DFT results

With DFT (PBE), we obtain for InGaSb2N4 in R3m, #160 (same cell size and shape as InGaAl2N4) a calculated band gap Eg of 0.00 eV.
Measurements on unstrained TiZrO4 (alloy, Pbcn) find a band gap of 3.65 eV (diffuse reflectance at room temperature). With GW (G0W0 from LDA), we obtain for TiZrO4 in Cmmm (on the lattice of HfZrO4) a calculated band gap Eg of 3.21 eV.
Calculations on MnFeCo2Ni4 in Pmm2, #25 (under biaxial strain of +2.25% in the (001) plane) with DFT (PBE) yield a calculated band gap Eg of 0.00 eV.
Calculations on LaLuB6C6 in R3m, #160 with PBE+D3 yield a calculated band gap Eg of 0.00 eV.